DFT results

Q: What does DFT-PBE give for CoPtCu₂ [P4mm]?
A: The ΔHf is -0.01 eV atom⁻¹.

Task: estimate the DFT-PBE result for TaNbAsP [Pmn2₁] (superlattice period 2 + 2).
Answer: electronic density of states near the Fermi level (within about 0.4 eV) 0.251 states/eV per atom

Experiment gives AlPO4 (C2221) a density of 2.28 g/cm³ (orthorhombic (pseudotetragonal), calculated from X-ray cell) and a = 7.103, b = 7.096, c = 7.011 Å (orthorhombic alpha-cristobalite type, C2221 setting, powder XRD, on the paper's own axes).
Task: estimate the DFT (LDA) result for low-cristobalite AlPO4 [C2221].
Answer: ρ_calc 2.359 g cm⁻³, average nearest-neighbor distance 1.561 Å, lattice parameter a 7.034 Å, b lattice parameter 7.040 Å, c-axis length 6.933 Å and average distance from Al to its 4 nearest neighbors 1.733 Å

Task: estimate the PET-OMat-S (machine-learned potential) result for Zn₆SSe₅ [Cm].
Answer: ΔHf -0.73 eV atom⁻¹

Task: estimate the LDA (VWN) result for TiVCo₄Sn₂ [P4/nmm] (superlattice period 2 + 2).
Answer: maximum site-projected spin moment 0.941 μ_B

Q: What does DFT-PBE give for MoWAl₂N₄ [P3m1] (superlattice period 1 + 1)?
A: The electronic density of states near the Fermi level (within about 0.4 eV) is 0.581 states/eV per atom.

Task: estimate the PET-OMat-S (machine-learned potential) result for In2GaAlSb2As2 [Pm] (1 + 1 superlattice).
Answer: G_Hill 25.30 GPa, aggregate Young's modulus Y (VRH) 64.04 GPa and maximum zone-centre phonon frequency ω_max of the modelled cell 313.4 1/cm

Task: estimate the DFT-PBE result for Pb₂Sn₂S₂TeSe [Pm] (superlattice period 2 + 2).
Answer: ρ_calc 6.591 g cm⁻³, average nearest-neighbor distance 2.903 Å, lattice parameter a 8.659 Å, b lattice parameter 4.320 Å, c-axis length 12.42 Å and conventional-cell β 90.19 degrees

Q: What does MACE-MPA-0+D3(BJ) (machine-learned potential) give for a 2D form of SnSiCS?
A: The ΔHf is 0.27 eV atom⁻¹.

Q: What does rSCAN give for a sheet of GeBiSbS4?
A: The calculated Eg (direct) is 0.561 eV.

Task: estimate the DFT-PBEsol result for ZrTi₂PdSi₄ [Pm].
Answer: lattice parameter a 5.065 Å, b lattice parameter 3.715 Å, c-axis length 6.486 Å, ρ_calc 5.526 g cm⁻³, average nearest-neighbor distance 2.494 Å and conventional-cell β 92.41 degrees

In experiments on MgZn2 (MgZn2 type (C14), P63/mmc), the formation enthalpy is -0.113 eV/atom (298 K).
Task: estimate the DFT-PBE result for C15 MgZn₂ [Fd-3m].
Answer: ΔHf -0.13 eV atom⁻¹

Q: What does PBEsol+D3(BJ) give for a 2D form of SnS₂ (double layer, interlayer rotation 180°, S at the Sn top site)?
A: The CBM depth below vacuum is 5.65 eV.

Task: estimate the MACE-MPA-0 (machine-learned potential) result for Ru₄Ir₂CoNi [P4/mmm] (superlattice period 1 + 1).
Answer: ΔHf 0.07 eV atom⁻¹

Task: estimate the DFT-PBE result for AlGaP₂ [P-4m2] (superlattice period 1 + 1).
Answer: directionally averaged hole effective mass (harmonic mean) 0.286 m_e

Q: What does vdW-DF-C09 give for a 2D form of PtO₂ (double layer, interlayer rotation 180°, O–O eclipsed across the interface)?
A: The ionization energy is 7.02 eV.

Task: estimate the DFT-PBE result for LaLu₂AlO₆ [R3].
Answer: CBM effective mass 0.51 m_e

Q: What does DFT (LDA) give for WMoNi₆ [P-6m2]?
A: The electronic density of states near the Fermi level (within about 0.4 eV) is 0.948 states/eV per atom.

Q: What does r2SCAN+rVV10 give for a sheet of WSSe (two layers, parallel, S over Se) (remark: doubtful)?
A: The CBM depth below vacuum is 3.36 eV.

Q: What does MEAM (force field) give for Mn₂Fe₂CoNi [P4mm] (superlattice period 2 + 2)?
A: The atomic volume is 11.7 Å^3/atom.

Task: estimate the DFT-PBE result for CsSnBrCl₂ [P4/mmm].
Answer: ΔHf -1.44 eV atom⁻¹

Task: estimate the DFT (r2SCAN) result for Hf₂Zr₂CN₃ [Cm] (superlattice period 4 + 4).
Answer: calculated energy gap 0.00 eV

Task: estimate the DFT-PBEsol result for NaAgAu₂O₂ [Cmme] (superlattice period 2 + 2).
Answer: CBM effective mass 1.11 m_e

Q: What does DFT-PBE give for PdNiGe₂ [Pmc2₁] (remark: doubtful: it includes the strain energy of another functional's geometry)?
A: The ΔHf is -0.34 eV atom⁻¹.